compound, symmetry, system, functional, remark, top zone-centre optical mode [cm-1], experiment
tetragonal zirconium oxide sulfide, "P4/nmm, #129", -, PBE, without LO-TO splitting, 550, -
AgMgBO₃, "P6₃/mmc, #194", -, r²SCAN+rVV10, without LO-TO splitting, 1227, -
Li₂SnMoO₆, "R-3, #148", "biaxially strained by -4.5% in the (0001) plane, cell otherwise fixed", PET-OMAD-S (machine-learned potential), without LO-TO splitting, 883, -
zinc-blende cadmium monosulfide, -, under uniaxial strain of -0.75% in the [111] direction, Stillinger-Weber (force field), without LO-TO splitting, 384, "CdS (F-43m): highest zone-centre phonon = 246 cm⁻¹ (film, 4.1 nm, 100 K, in situ resonant Raman)"
InAlPAs, "Pmm2, #25", -, PBEsol, without LO-TO splitting, 399, -
Co₂Ni₂Pd, "R-3m, #166", -, PET-OMat-S (machine-learned potential), without LO-TO splitting, 282, -
rock-salt titanium(IV) carbide, "Fm-3m, #225", -, PBEsol, without LO-TO splitting, 541, -
hexagonal WSi2, P6222, -, optB88-vdW, without LO-TO splitting, 401, "WSi2 (I4/mmm): highest zone-centre phonon = 450 cm⁻¹ (film, Raman scattering)"
LiPtAl₂, "Fm-3m, #225", -, LDA, without LO-TO splitting, 444, -
ZrPdAuIn, "P4mm, #99", -, PET-OMat-S (machine-learned potential), without LO-TO splitting, 176, -
Pd5AlI2, -, sheet, r2SCAN, without LO-TO splitting, 264, -
magnesium silicon nitride, "R3m, #160", "biaxially strained by +3% in the (0001) plane, cell otherwise fixed", SevenNet-0 (machine-learned potential), without LO-TO splitting, 1024, "unstrained MgSiN2 (wurtzite-derived orthorhombic, Pna21): highest zone-centre phonon = 1026 cm⁻¹ (powder, Raman)"